Computed values

| Compound | Symmetry | System | Theory | Remark | Result | experimental value |
|---|---|---|---|---|---|---|
| trigonal Pt3Ir5Si4 | P3m1, no. 156 | - | MACE-MPA-0 (machine-learned potential) | - | enthalpy of formation -0.5 eV per atom | - |
| rhombohedral Co3NiSi8 | R-3m, no. 166 | +3% biaxial strain in the (0001) plane, other dimensions held | PW91 | - | density of electronic states g(E) within roughly 0.4 eV on either side of the Fermi level 0.322 states/eV per atom | - |
| orthorhombic WMoN2 | Pmm2, no. 25 | - | PET-OMat-S (machine-learned potential) | - | wavenumber of the lowest-lying optical phonon at the Brillouin zone centre (negative if imaginary) 121.3 cm^-1 | - |
| cubic BaTiO3 | Pm-3m | -2% biaxial strain in the (001) plane | GGA-PBE | - | mean atomic volume 13 Å^3/atom | unstrained BaTiO3 (Pm-3m): volume = 13.61 Å³/atom (diffraction) |
| trigonal CdZnSeTe | P3m1, no. 156 | +0.8% uniaxial strain along [11-20] | Stillinger-Weber (force field) | - | mean atomic volume 28 Å^3/atom | - |
| simple cubic Bi | - | - | r²SCAN+D3(BJ) | - | mean atomic volume 34 Å^3/atom | Bi (R-3m): volume = 35.38 Å³/atom (diffraction) |
| rhombohedral SnGeTe2 | R-3m, no. 166 | - | r²SCAN | - | calculated bandgap energy 0.2 eV | - |
| NbWS4 | - | 2D sheet | GGA-PBE | - | work function φ 5.9 eV | - |
| V2AlC MAX phase | P63/mmc, no. 194 | -1% biaxial strain in the (0001) plane | GGA-PBE | - | mean atomic volume 12 Å^3/atom | - |
| cubic AlGe2TaO6 | Fm-3m, no. 225 | - | vdW-DF-C09 | doubtful: it includes the strain energy of another functional's geometry | enthalpy of formation -2.2 eV per atom | - |
| cubic Li3Bi | Fm-3m, no. 225 | on the lattice of Li3Zn | GGA-PBE | - | wavenumber of the lowest-lying optical phonon at the Brillouin zone centre (negative if imaginary) 211.1 cm^-1 | - |
| trigonal CoAg | P-3m1, no. 164 | - | GGA-PBEsol | doubtful: it includes the strain energy of another functional's geometry | enthalpy of formation 0.3 eV per atom | - |
| monoclinic Mo4S3Te5 | Cm, no. 8 | - | LDA | doubtful: the gap is so narrow that the bands may be inverted | electron band mass 0.63 m_0 | - |
| zincblende CdTe | F-43m, no. 216 | -2.4% biaxial strain in the (001) plane | GGA-PBE | - | calculated lowest direct bandgap 0.562 eV | unstrained CdTe (F-43m): band gap = 1.44 eV |
| orthorhombic TaNbP2 | Pmm2, no. 25 | - | PW91 | - | density of electronic states g(E) within roughly 0.2 eV on either side of the Fermi level 0.192 states/eV per atom | - |
| WReSe4 | P-6m2 | - | PBE+D3(BJ) | - | density of electronic states g(E) within roughly 0.2 eV on either side of the Fermi level 0.560 states/eV per atom; electron spin polarization in an energy window around EF 2.95 %; largest on-site spin moment 0.098 Bohr magnetons | - |